First-principles data

## RuPtNiAl3 in P4mm, tetragonal, (110) slab, film 6.4 angstroms in thickness
PBEsol results
surface energy per unit area: 1.80 J m⁻²

## chalcopyrite copper indium sulfide in I-42d, tetragonal, Ge_S, substitution level 1/16
HSE06 results
calculated widest DOS gap near the Fermi level EF: 0.417 eV
calculated HOMO-LUMO energy gap ΔEHL: 0.417 eV
observed: undoped CuInS2 (I-42d): band gap 1.5 eV (optical absorption and thermoreflectance)

## TiNbSi2As2 in P4mm, tetragonal, neutral V_As (next to 4 As, 4 Nb and 1 Ti), 24 atoms per supercell, pure elements as reference
TM results
remark: doubtful: it includes the strain energy of another functional's geometry
energy of formation: 3.43 eV

## Mg3Pd5AuZn3 in Imm2, orthorhombic
AM05 results
remark: doubtful: it includes the strain energy of another functional's geometry
formation enthalpy: -0.60 eV atom⁻¹

## OsTe2 in Pnnm, (100) surface, 15.8 Å film
HSE06 results
remark: doubtful
vacuum work function: 4.62 eV

## Na3TaS4 in I-42m, (100) surface, 9.2 Å film
HSE06 results
electron affinity χ: 3.59 eV

## Ga3PAs2 in C2/m, monoclinic
PBEsol results
bulk modulus K: 87 GPa

## Hf2ZrSnO8 in P-42m
PBEsol results
atomic volume: 11.0 Å^3/atom